Calculated properties

When W2RuPt [P4/mmm] is calculated with PET-MAD-S 1.6 (machine-learned potential), the bulk modulus is 296 GPa.
We ran r²SCAN on Ga3Al2N4P [R3m] and found that its density of states within about 0.2 eV of the Fermi level is 0.063 states/eV per atom.
When C49 HfSi2 is calculated with r2SCAN+SOC, the volume is 16.2 Å³/atom. When it is measured, the volume is 16.23 Å³/atom (diffraction).
We ran vdW-DF3-opt1 on Pb3Sn3SeS5 [Cm] (-1.5% biaxial strain in the (100) plane) and found that its calculated band gap is 0.58 eV.